Mg2RuH4 (space group Cmcm), Os substituting for Ru, 1 in 8
functional: r²SCAN
a-axis length: 6.982 angstrom
b lattice parameter: 8.363 angstrom
unit cell dimension c: 4.793 angstrom
average of the 4 shortest interatomic distances from the doping site: 1.681 angstrom
volume change per atom: 0.220 %

calcium silver arsenide (CaAgAs) (space group P-62m, no. 189)
functional: r²SCAN
a-axis length: 7.208 angstrom
unit cell dimension c: 4.286 angstrom
density ρ: 5.757 g cm⁻³
average nearest-neighbor distance: 2.833 angstrom
mean As–neighbor distance (9 nearest neighbors): 2.921 angstrom
expt.: a = 7.204, c = 4.27 Å (hexagonal P-62m, powder XRD)

Mn2Pd4InBi intermetallic (space group C2/m, no. 12)
functional: PBEsol
a-axis length: 7.825 angstrom
b lattice parameter: 4.516 angstrom
unit cell dimension c: 7.896 angstrom
density ρ: 10.84 g cm⁻³
average nearest-neighbor distance: 2.703 angstrom
mean In–neighbor distance (8 nearest neighbors): 2.738 angstrom

Ni5Al, (010) film, about 11 Å thick ({110} on the underlying cubic axes)
functional: PBEsol
a-axis length: 3.524 angstrom
b lattice parameter: 4.931 angstrom
average nearest-neighbor distance: 2.415 angstrom
distance between the outermost atomic planes: 9.711 angstrom

W2S3Te, sheet
functional: r²SCAN
a-axis length: 3.272 angstrom
b lattice parameter: 5.630 angstrom
distance between the outermost atomic planes: 3.492 angstrom

titanium manganese telluride (TiMnTe4) (space group P-3m1, no. 164), Ti-site Sn, site fraction 1/4
functional: r2SCAN+rVV10
a-axis length: 3.951 angstrom
unit cell dimension c: 12.33 angstrom
average of the 6 shortest interatomic distances from the doping site: 2.924 angstrom
volume change per atom: 2.522 %

Y2CSe (space group P63/mmc, no. 194)
functional: r²SCAN
a-axis length: 3.765 angstrom
unit cell dimension c: 13.24 angstrom

Sr2Au4InGa3 intermetallic (space group P-4m2, no. 115)
functional: r²SCAN
a-axis length: 4.519 angstrom
unit cell dimension c: 10.86 angstrom

Al4NAs3 (space group C2)
functional: PBEsol
a-axis length: 7.620 angstrom
b lattice parameter: 10.64 angstrom
unit cell dimension c: 3.764 angstrom

ω-WB2, W-site Sn, site fraction 1/16
functional: r²SCAN
a-axis length: 3.008 angstrom
unit cell dimension c: 14.17 angstrom
average of the 10 shortest interatomic distances from the doping site: 2.487 angstrom
volume change per atom: 1.290 %

PbO2 (space group Pnma), Cd substituting for Pb, 6.25% Cd
functional: r²SCAN
a-axis length: 8.083 angstrom
b lattice parameter: 3.517 angstrom
unit cell dimension c: 5.624 angstrom
average of the 7 shortest interatomic distances from the doping site: 2.309 angstrom
volume change per atom: -0.064 %

Y2C3N6 (space group C2/m, no. 12), N-site Cl (site 3 of 3), 2.78% Cl doping
functional: HSE06
a-axis length: 14.38 angstrom
b lattice parameter: 3.852 angstrom
unit cell dimension c: 5.225 angstrom
average nearest-neighbor distance at the doped site: 2.552 angstrom
volume change per atom: 2.582 %